Computed values

DFT (PBE) run on thortveitite-type cadmium pyroarsenate(110) surface, 16.7 Å thin film finished: electron affinity χ = 5.48 eV
DFT (PBE) run on RbO [Immm], (100) surface, 10.4 Å film finished: valence band maximum below the vacuum level = 1.98 eV
DFT (PBEsol) run on trigonal ordered Mg0.5Zn0.5Se [P3m1], neutral vacant zinc site (Vac_Zn), 36-atom supercell at -0.8% (0001) epitaxial strain finished: average outward relaxation of the first-neighbor shell around the defect = -0.064 Å, largest atomic shift in the host crystal = 0.306 Å
DFT (PBEsol) run on Mo2Ta2CN3 [P3m1], neutral Mo-on-Ta antisite (next to 6 N), 32-atom cell, from the pure elements (remark: doubtful: it includes the strain energy of another functional's geometry) finished: formation energy E_f = 1.05 eV
AM05 run on marcasite-type osmium diphosphide(010) surface, 14.7 Å thin film finished: electron affinity χ = 4.74 eV
DFT (PBE) run on trigonal Cu3Co3S4Se2 [P3m1], zinc dopant on a cobalt site (Zn_Co) (site 2 of 3), on 1 of 9 sublattice sites finished: substitution energy E_sub = -0.24 eV
PET-OMAD-S (machine-learned potential) run on monoclinic ordered Hf0.25Ti0.75Si [Pm], tungsten dopant on a hafnium site (W_Hf), on 1 of 4 sublattice sites finished: substitution energy E_sub = 1.51 eV
HSE06@PBE run on ZnSnO3 [C2/m], (001) surface, 5.9 Å film finished: computed lowest direct band-gap energy E_dir = 3.660 eV; vs experiment: bulk ZnSnO3 (R-3): optical gap = 3.7 eV (at an unstated temperature, by optical absorption)
PET-OMat-S (machine-learned potential) run on orthorhombic titanium monosilicide [Cmmm] finished: volume per atom = 14.6 Å^3/atom
r²SCAN+rVV10 run on rhombohedral PbSb2Te4 [R-3m], two-dimensional structure, N = 2 layers finished: valence band maximum below the vacuum level = 4.85 eV
DFT-LDA run on tin diselenide, bismuth dopant on a tin site (Bi_Sn) in a sheet, dopant: Bi, 25% (remark: doubtful) finished: net spin magnetic moment per cell = 0.124 μB, largest atomic spin magnetic moment = 0.021 μB
r²SCAN+rVV10 run on orthorhombic silver nitrite [Imm2], neutral vacant silver site (Vac_Ag), 32 atoms per supercell finished: computed max. energy gap near EF = 1.321 eV, computed energy gap between occupied and unoccupied states = 0.000 eV
DFT (PBEsol) run on trigonal ordered Cd0.25Zn0.75Te [P3m1], neutral vacant zinc site (Vac_Zn) (site 2 of 3), 32 atoms per supercell finished: average outward relaxation of the first-neighbor shell around the defect = -0.151 Å, largest atomic shift in the host crystal = 0.221 Å
revPBE+D3(BJ) run on rhombohedral antimony telluride [R-3m], two-dimensional structure, N = 2 layers finished: computed E_gap = 0.45 eV; vs experiment: bulk Sb2Te3 (tetradymite, R-3m): band gap = 0.3 eV (298 K)
r²SCAN+D3(BJ) run on orthorhombic W3VS8 [Pmm2] finished: lattice constant a = 3.169 Å, b = 12.19 Å, unit cell dimension c = 5.496 Å, mass density = 6.718 g/cc, mean nearest-neighbour (NN) spacing = 2.380 Å, average distance between W and its 6 nearest neighbours = 2.399 Å
SCAN run on HfTiGe2O8 [I-4m2], Sb substituting for Ge (site 1 of 2), 1 in 4 (remark: doubtful: the moment doesn't fit the electron count, so bands are partly filled on this k-mesh) finished: net spin magnetic moment per cell = 0.778 μB, largest atomic spin magnetic moment = 0.150 μB
HSE06@PBE run on rhombohedral ordered Na0.5Li0.5Cl0.5Br0.5 [R3m], neutral vacant bromine site (Vac_Br), 28 atoms per supercell finished: computed max. energy gap near EF = 4.137 eV, computed energy gap between occupied and unoccupied states = 0.724 eV, net spin magnetic moment per cell = 1 μB, largest atomic spin magnetic moment = 0.022 μB
DFT (PBE) run on tetragonal Sr2HfSnO6 [I4/m], neutral vacant strontium site (Vac_Sr), 30-atom supercell, referenced to the pure elements (remark: doubtful: it includes the strain energy of another functional's geometry) finished: formation energy E_f = 8.74 eV
LDA (VWN) run on Cu [Fm-3m] (remark: doubtful: the k-mesh, or the interpolation on it, may be too coarse) finished: DOS within ~0.4 eV of EF = 0.294 states/eV per atom
DFT (PBEsol) run on CaZnMn4Se8 [F-43m] (remark: not the ground state) finished: mass density = 5.060 g/cc, mean nearest-neighbour (NN) spacing = 2.533 Å, lattice constant a = 10.79 Å, average distance between Zn and its 4 nearest neighbours = 2.517 Å, average distance between Ca and its 4 nearest neighbours = 2.670 Å
DFT-LDA run on monoclinic SnGeSi4O12 [C2] finished: hole effective mass (harmonic mean over directions) = 3.465 m₀
PBE+D3(BJ) run on monoclinic ordered Ga0.75Al0.25P0.25As0.75 [Pm], neutral vacant aluminum site (Vac_Al), 32 atoms per supercell (remark: doubtful: the moment doesn't fit the electron count, so bands are partly filled on this k-mesh) finished: net spin magnetic moment per cell = 1.884 μB, largest atomic spin magnetic moment = 0.299 μB
PET-OMat-S (machine-learned potential) run on NbN [I41md], (110) surface, 7.1 Å film finished: surface energy per unit area = 2.55 J/m²
DFT (PBEsol) run on TiO2, (110) film, about 8 Å thick, with S for the outermost O finished: mean nearest-neighbour (NN) spacing = 1.951 Å, thickness excluding van der Waals radii = 8.012 Å, nearest-neighbour distance from a substitution site to the rest of the slab = 2.229 Å